First-principles data

PBEsol run on rhombohedral Ni₂HfTiO₆ (space group R3, No. 146), Au at the Ni position (site 1 of 2), site fraction 1/8 finished: unit-cell parameter a = 5.161 Å, length of lattice vector c = 13.72 Å, ⟨d⟩ from the doped site to its 6 NNs = 2.246 Å, volume change per atom = 2.246 %
PBEsol run on aurostibite (AuSb₂), Bi at the Sb position, site fraction 1/16 finished: unit-cell parameter a = 6.686 Å, ⟨d⟩ from the doped site to its 4 NNs = 2.876 Å, volume change per atom = 0.669 %
PBE+D3(BJ) run on trigonal SnPtSSe₃ (space group P3m1, No. 156), Sb at the Se position (site 1 of 3), site fraction 1/12 finished: unit-cell parameter a = 3.818 Å, length of lattice vector c = 10.34 Å, ⟨d⟩ from the doped site to its 3 NNs = 2.658 Å, volume change per atom = -0.646 %
r2SCAN run on monoclinic Ge₃Si₃N₈ (space group C2, No. 5), Nb at the Ge position (site 1 of 2), site fraction 1/6 finished: unit-cell parameter a = 9.413 Å, cell length b = 6.699 Å, length of lattice vector c = 6.611 Å, ⟨d⟩ from the doped site to its 4 NNs = 1.998 Å, volume change per atom = 2.601 %
PBEsol run on trigonal Ga₂AlN₃ (space group P3m1, No. 156), O at the N position (next to 4 Ga), 16.7% O doping finished: unit-cell parameter a = 3.168 Å, length of lattice vector c = 7.828 Å, ⟨d⟩ from the doped site to its 4 NNs = 2.018 Å, volume change per atom = 2.202 %
PBE run on Al8C3Si3 (space group Cm) finished: unit-cell parameter a = 18.90 Å, cell length b = 3.157 Å, length of lattice vector c = 7.516 Å, mass density = 2.502 g/cm3, mean NN distance = 2.153 Å, ∠(a, c) of the conventional cell = 95.81 degrees
PBEsol run on tetragonal RuCuAl₄ (space group P4/mmm, No. 123) finished: unit-cell parameter a = 4.270 Å, length of lattice vector c = 5.391 Å
PBEsol run on CoFe, (110) surface slab, ~10 Å thick finished: unit-cell parameter a = 2.803 Å, cell length b = 3.964 Å, mean NN distance = 2.392 Å, distance between the outermost atomic planes = 8.030 Å
r2SCAN run on hexagonal SrIn₂As₂ (space group P6₃/mmc, No. 194), Pb at the As position, site fraction 1/12 finished: unit-cell parameter a = 4.303 Å, length of lattice vector c = 18.14 Å, ⟨d⟩ from the doped site to its 3 NNs = 2.838 Å, volume change per atom = 1.850 %
PBE run on Cs4PBr (space group R-3m) finished: unit-cell parameter a = 6.240 Å, length of lattice vector c = 29.00 Å, mass density = 3.273 g/cm3, mean NN distance = 3.558 Å, smallest interatomic separation = 3.349 Å
PBEsol run on cubic Ru₂FeSn (space group Fm3̄m, No. 225) finished: unit-cell parameter a = 6.149 Å; vs lab value: a = 6.186 Å (15 K, neutron powder diffraction)
PBE run on CuAu-I-type Ga₂SbAs, Pb at the Ga position, site fraction 1/16 finished: unit-cell parameter a = 4.273 Å, length of lattice vector c = 6.039 Å, ⟨d⟩ from the doped site to its 4 NNs = 2.855 Å, volume change per atom = 2.747 %
PBE+D3(BJ) run on orthorhombic MgSn₂O₃ (space group Cmme, No. 67) finished: unit-cell parameter a = 5.487 Å, cell length b = 16.37 Å, length of lattice vector c = 4.674 Å, mass density = 4.899 g/cm3, mean NN distance = 2.113 Å, average interlayer spacing = 4.675 Å
r2SCAN run on trigonal AuCuSn₂ (space group P312, No. 149) finished: unit-cell parameter a = 7.359 Å, length of lattice vector c = 5.327 Å
PBE+D3(BJ) run on trigonal WVS₃Se (space group P3m1, No. 156), Bi at the Se position, site fraction 1/4 finished: unit-cell parameter a = 3.166 Å, length of lattice vector c = 12.17 Å, ⟨d⟩ from the doped site to its 3 NNs = 3.021 Å, volume change per atom = 0.681 %
PBEsol run on Cd2HgSeTe2 (space group P3m1) finished: unit-cell parameter a = 4.507 Å, length of lattice vector c = 11.03 Å, mass density = 6.499 g/cm3, mean NN distance = 2.733 Å, smallest interatomic separation = 2.665 Å
PBE run on trigonal In₂AlN₃ (space group P3m1, No. 156) finished: unit-cell parameter a = 3.411 Å, length of lattice vector c = 16.90 Å
PBE run on rhombohedral Sc₂CaSnO₆ (space group R3, No. 146), Y at the Sc position (site 1 of 2), site fraction 1/8 finished: unit-cell parameter a = 5.534 Å, length of lattice vector c = 14.72 Å, ⟨d⟩ from the doped site to its 6 NNs = 2.264 Å, volume change per atom = 1.556 %
PBEsol run on B20 RuGe (space group P213), P substituting for Ge, 1 in 16 finished: unit-cell parameter a = 4.827 Å, ⟨d⟩ from the doped site to its 13 NNs = 2.764 Å, volume change per atom = -0.233 %
PBEsol run on cubic GeSi₇ (space group P4̄3m, No. 215) finished: unit-cell parameter a = 5.457 Å
PBEsol run on hexagonal TaMoN₂ (space group P6̄, No. 174) finished: unit-cell parameter a = 5.139 Å, length of lattice vector c = 5.727 Å
PBEsol run on trigonal SrAl₂Si₂ (space group P3̄m1, No. 164) finished: unit-cell parameter a = 4.178 Å, length of lattice vector c = 7.327 Å; vs lab value: a = 4.19, c = 7.429 Å (trigonal CaAl2Si2-type, powder XRD)
rev-vdW-DF2 run on hexagonal MoSeTe (space group P6₃mc, No. 186) finished: unit-cell parameter a = 3.418 Å, length of lattice vector c = 13.49 Å
r2SCAN run on orthorhombic Ti₂CN (space group Cmmm, No. 65), Sn at the Ti position (site 1 of 4), 12.5% Sn doping finished: unit-cell parameter a = 6.156 Å, cell length b = 12.36 Å, length of lattice vector c = 4.307 Å, ⟨d⟩ from the doped site to its 6 NNs = 2.190 Å, volume change per atom = 4.140 %
PBEsol run on cubic CaHgBi (space group F4̄3m, No. 216) finished: unit-cell parameter a = 7.144 Å
PBE+D3(BJ) run on InGaSSe (space group R3m) finished: unit-cell parameter a = 3.819 Å, length of lattice vector c = 23.94 Å, mass density = 4.870 g/cm3, mean NN distance = 2.507 Å, average interlayer spacing = 7.979 Å
PBE run on BaSrHf2O6 (space group P4/mmm) finished: unit-cell parameter a = 4.166 Å, length of lattice vector c = 8.330 Å, mass density = 7.787 g/cm3, mean NN distance = 2.247 Å, average bond length from Sr to its 12 closest atoms = 2.922 Å
PBEsol run on InAlPAs (space group R3m) finished: unit-cell parameter a = 4.087 Å, length of lattice vector c = 19.96 Å
r2SCAN run on tetragonal Hf₂SiAs₃ (space group P4̄m2, No. 115), Zr at the Hf position, 12.5% Zr doping finished: unit-cell parameter a = 3.646 Å, length of lattice vector c = 8.178 Å, ⟨d⟩ from the doped site to its 9 NNs = 2.814 Å, volume change per atom = 0.399 %
PBE run on zinc-blende AlAs (space group F-43m) finished: unit-cell parameter a = 5.732 Å, mass density = 3.594 g/cm3, mean NN distance = 2.482 Å, smallest interatomic separation = 2.482 Å; vs lab value: a = 5.62 Å (zincblende, 298 K), density = 3.76 g/cm³ (zincblende)
PBE run on TiN, O at the N position, 6.25% O doping finished: unit-cell parameter a = 4.253 Å, ⟨d⟩ from the doped site to its 6 NNs = 2.230 Å, volume change per atom = 0.379 %
PBE run on MgO finished: unit-cell parameter a = 4.256 Å, mass density = 3.473 g/cm3, mean NN distance = 2.128 Å, average bond length from O to its 6 closest atoms = 2.128 Å; vs lab value: a = 4.21 Å (rock-salt, 298 K), density = 3.58 g/cm³ (Irtran 5)